DFT results

Q: What does PET-MAD-S 1.6 (machine-learned potential) give for Re3B (Cmcm) (-1.5% uniaxial strain along [100])?
A: The average volume per atom is 12.3 Å³ per atom.
As measured, unstrained Re3B (Cmcm) has a volume of 12.21 Å³/atom (diffraction).

Task: estimate the PBE result for AlTaO$_4$ (aluminium tantalate) (P2/c).
Answer: average volume per atom 10.3 Å³ per atom
As measured, AlTaO4 (C2/m) has a volume of 11.73 Å³/atom (diffraction).

Task: estimate the PET-OMAD-S (machine-learned potential) result for cubic potassium hexabromostannate(IV) (Fm-3m).
Answer: average volume per atom 32.4 Å³ per atom

Q: What does PBE give for Cs2SnBr3I3 (Fmm2)?
A: The average volume per atom is 44.5 Å³ per atom.

Q: What does PBE give for CsCl-type AgLi?
A: The average volume per atom is 16.2 Å³ per atom.
As measured, AgLi (Pm-3m) has a volume of 15.90 Å³/atom (diffraction).

Q: What does PBE give for the zirconium titanium nitride ZrTiN$_2$ (P4/mmm) (-2.4% isotropic strain within the (001) plane)?
A: The average volume per atom is 10.6 Å³ per atom.

Q: What does PBE give for FeZnPBr (Pm) (+1.6% biaxial strain in the (100) plane)?
A: The average volume per atom is 19.0 Å³ per atom.

Task: estimate the PBEsol result for intermetallic AuCd (P-6m2).
Answer: average volume per atom 18.1 Å³ per atom
As measured, AuCd (Pm-3m) has a volume of 18.30 Å³/atom (diffraction).

Q: What does PBE give for the lithium nickel germanide Li$_3$Ni$_2$Ge$_3$ (Pn-3m)?
A: The average volume per atom is 12.9 Å³ per atom.

Task: estimate the PET-MAD-S 1.6 (machine-learned potential) result for the scandium gallium aluminum nitride ScGaAl$_2$N$_4$ (Pm) (+1.5% [010] uniaxial strain).
Answer: average volume per atom 11.7 Å³ per atom

Task: estimate the PET-OMat-S (machine-learned potential) result for InTe (indium(II) telluride) (Fm-3m) (pressure: 1 GPa).
Answer: average volume per atom 30.5 Å³ per atom
When InTe (Fm-3m) at ambient pressure is measured, the volume is 29.22 Å³/atom (diffraction).

Q: What does PBEsol give for the barium zirconium titanium oxide Ba$_3$ZrTi$_2$O$_9$ (Cmm2) (+0.8% isotropic strain within the (100) plane)?
A: The average volume per atom is 13.7 Å³ per atom.